HSE06 gives cubic Ag₃Ge₂Si₃P₆ (I4̄3m, no. 217) a calculated band gap of 0.86 eV.

r2SCAN gives tetragonal LiMg₄Cd₂Ga (I4/mcm, no. 140) a calculated band gap of 0.00 eV.

HSE06 predicts that rhombohedral ZrNb₃O₆ (R3̄, no. 148) has a calculated band gap of 1.93 eV.

HSE06 predicts that monoclinic Mg₂NbO₂F₃ (P2/m, no. 10) has a calculated band gap of 2.21 eV.

HSE06 gives monoclinic Ba₂SrIr₂O₉ (Cm, no. 8) a calculated band gap of 2.18 eV.

HSE06 gives orthorhombic BeXeF₂ (C222₁, no. 20) a calculated band gap of 7.12 eV.

HSE06+D3 gives orthorhombic Y₂Te₃ (Immm, no. 71) a calculated band gap of 0.90 eV.

In experiments on Zr2N2S (P63/mmc), the optical gap is 2.9 eV (film, nanostructure, 99 nm, ellipsometry). r²SCAN+rVV10 predicts that trigonal Zr₂N₂S (P3̄m1, no. 164) has a calculated band gap of 0.88 eV.